Compound  Space group  Theory  Volume [Å³/atom]  lab value
chalcopyrite AgInSe2  -  revPBE+D3  27.4  volume 27.00 Å³/atom (diffraction)
GeIr  Pnma, orthorhombic  DFT (PBEsol)  15.4  volume 15.37 Å³/atom (diffraction)
Br5RbSn2  I4/mcm, tetragonal  BLYP  40.5  -
B2 GaRu  -  r2SCAN meta-GGA  13.5  volume 13.64 Å³/atom (diffraction)